Simulation summary

MnIrGe [P-62m, No. 189] by DFT (r2SCAN) → local magnetic moment on Mn 3.93 μ_B, local magnetic moment on Ir 0.18 μ_B
ordered GeTe0.5Se0.5 [Pm, No. 6] by r2SCAN+rVV10 → average Bader charge of Ge 0.54 e, average Bader charge of Te -0.39 e, average Bader charge of Se -0.68 e
LaIrGa [P63/mmc] by DFT (r2SCAN) → imaginary part of the interband dielectric function at 0.5 eV 56, imaginary part of the interband dielectric function at 0.75 eV 33, imaginary part of the interband dielectric function at 1 eV 33, imaginary part of the interband dielectric function at 1.25 eV 25, imaginary part of the interband dielectric function at 1.5 eV 21, imaginary part of the interband dielectric function at 2 eV 18
Cu2MnS3 [Cmc2_1, No. 36] by DFT (r2SCAN) → net spin moment 0.50 μB per atom
pseudobrookite-type cobalt dititanate by r2SCAN+U → m*_DOS (electrons) 6.6 m₀, effective DOS Nc (T = 300 K) 4.2e+20 cm^-3, energy distance to the next-lowest conduction band with the same spin orientation 0.00 eV, effective mass (holes) 2.7 m₀, hole DOS mass mdh 3.6 m₀, effective density of states for holes at T = 300 K 1.7e+20 cm^-3
WFeP8 [P-31c, No. 163] by DFT (r2SCAN) → DOS at the Fermi level 0.16 per eV per atom
BaErCuSe3 [Cmcm] by r2SCAN+rVV10 → electron effective mass along [100] 0.32 m₀, me*[010] 0.81 m₀, electron effective mass along c 0.88 m₀
Ba(BrO3)2·H2O [C2/c, No. 15] by r2SCAN shifted to the HSE06 gap → static index of refraction (electronic only) 1.75, high-frequency dielectric constant 3.06, refractive index n (λ = 589 nm) 1.77, optical birefringence (λ → ∞) 0.119, birefringence at 589 nm 0.127, Vd 42; vs experiment: refractive index 1.738 (powder, at 589 nm, greatest principal value, grain immersion in white light)
La6Ni4RuAl3Sn [P-6m2, No. 187] by DFT (r2SCAN) → theoretical band-gap energy 0.00 eV
LaSc2Pt2 [I4/mmm] by DFT (r2SCAN) → bare plasma frequency ωpl 3.43 eV, rms electron group velocity at EF 2.85 ×10⁵ m/s, electrical resistivity times electron MFP 13.5 ×10⁻¹⁶ Ω m², ωp,min 3.19 eV, maximum plasma frequency 3.54 eV, resistivity–mean free path product along the best axis 12.7 ×10⁻¹⁶ Ω m²
Y3RhAu2In3 [P-62m, No. 189] by DFT (r2SCAN) → 4d-projected electron count per Y site in the occupied bands 2.1, EF-referenced center of mass of the occupied Y 4d partial DOS -2.38 eV, 4d-projected electron count per Rh site in the occupied bands 8.5, EF-referenced center of mass of the occupied Rh 4d partial DOS -2.12 eV, 5d-projected electron count per Au site in the occupied bands 9.5, EF-referenced center of mass of the occupied Au 5d partial DOS -5.15 eV
NaSnMoF6 [P-31c, No. 163] by r2SCAN+U → m*_DOS (electrons) 1.2 m₀, effective DOS Nc (T = 300 K) 3.5e+19 cm^-3, energy distance to the next-lowest conduction band with the same spin orientation 0.44 eV, spin splitting between the conduction band edges 0.09 eV, effective mass (holes) 1.8 m₀, hole DOS mass mdh 1.7 m₀